DFT results

Compound; Space group; System; Theory; Remark; Result; measured
ordered Mg0.5Zn0.5Ag; P4/mmm, no. 123; -; r²SCAN; doubtful; mean Fermi velocity 13.23 10⁵ m/s; -
Al2ScSi; I-4m2, no. 119; -; HSE; doubtful: it includes the strain energy of another functional's geometry; energy of formation -0.41 eV/atom; -
CNb; Cmcm, no. 63; on the lattice of NbB; vdW-DF3-opt2; -; calculated band gap 0.00 eV; unstrained CNb (Fm-3m): band gap = 0 eV (a metal, no gap)
CHfN3Zr3; P4mm, no. 99; -; r2SCAN+SOC; -; volume 12.2 Å³/atom; -